| Formula | Symmetry | Theory | V/N [Å^3/atom] | measured |
|---|---|---|---|---|
| hexagonal elemental terbium (Tb) | P6_3/mmc, No. 194 | optB86b-vdW | 30.5 | Tb (Im-3m): volume = 32.48 Å³/atom (diffraction) |
| tetradymite-type Bi2Te2Se | R-3m | r²SCAN+D4 | 33.4 | - |